[GGA-PBE] Co2Fe3Mn in P4/mmm, tetragonal, ε_biax = -3% in the (001) plane, all other strains zero: calculated band gap = 0.0 eV
[r2SCAN+D4] In2SSe2 in P3m1: calculated band gap = 0.5 eV
[GGA-PBEsol] Cd3SeTe3Zn in R3m, rhombohedral, under 1.5 GPa pressure: calculated band gap = 0.4 eV
[MS2] AgIn4 in Ccce, orthorhombic: calculated band gap = 0.0 eV
[r²SCAN] GeMoO4 in I-4m2, tetragonal, same cell size and shape as HfGeO4: calculated band gap = 0.0 eV
[PBE+D3(BJ)] Mg2BrCl3 in P-1: calculated band gap = 5.1 eV
[HSE06@PBE] GeSi3 in C2/m, monoclinic, +1.5% strain applied along the [100] axis: calculated band gap = 1.0 eV
[PBE+rVV10L] LuNaSSe in I41md, tetragonal: calculated band gap = 1.9 eV
[GGA-PBE] GeMg4N8Si2Sn in P1, triclinic, +1.5% strain applied along the [100] axis: calculated band gap = 2.6 eV
[DFT-LDA] MgPbSSe in R3m, rhombohedral, (11-20) biaxial strain, ε = -2.4%: calculated band gap = 0.6 eV
[HSE06@PBE] Mo4Se5Te3 in P3m1, trigonal: calculated band gap = 0.7 eV
[HSE06@PBE] high quartz (silica), (10-10) biaxial strain, ε = +1.6%: calculated band gap = 7.3 eV [expt.: unstrained SiO2 (phase not stated): band gap = 9.0 eV (indirect)]
[GGA-PBEsol] TiWVC2 in R3m, +3.6% biaxial strain in the (0001) plane, other dimensions held: calculated band gap = 0.0 eV
[HSE06@PBE] Ba3Nb2O9Pb in P63/mmc, hexagonal: calculated band gap = 3.9 eV
[mBJ] O6Sr2TiZr in Amm2, orthorhombic: calculated band gap = 3.7 eV
[HSE] CaBi2SnO6 in R-3: calculated band gap = 3.9 eV
[HSE06@PBE] Li2BiNbO6 in R-3: calculated band gap = 2.7 eV
[GGA-PBE] tetragonal scheelite bismuth vanadate in I41/a, tetragonal, +1.5% strain along [110], no Poisson relaxation: calculated band gap = 2.1 eV
[GGA-PBEsol] anatase (titanium dioxide), under 3 GPa pressure: calculated band gap = 2.0 eV [expt.: TiO2 (anatase, I41/amd) at ambient pressure: band gap = 3.2 eV]
[r2SCAN+rVV10] antiperovskite Ca3SnO in Pm-3m, on the lattice of Ca3PbO (remark: doubtful: the gap is so narrow that the bands may be crossed or inverted): calculated band gap = 0.1 eV
[HSE06@PBE] Ga3AlP2Sb2 in Pmm2: calculated band gap = 0.8 eV
[GGA-PBE] SSn3Te2 in P-3m1, trigonal, +1% strain applied along the [0001] axis: calculated band gap = 0.0 eV
[HSE03] W2MoS6, sheet: calculated band gap = 2.3 eV
[HSE06@PBE] Al3As4Ga in Amm2, orthorhombic, (100) biaxial strain, ε = +1.2%: calculated band gap = 1.7 eV [expt.: unstrained Ga0.25Al0.75As (alloy, F-43m): band gap = 2.0 eV (300 K, indirect, Schottky barrier photoresponse)]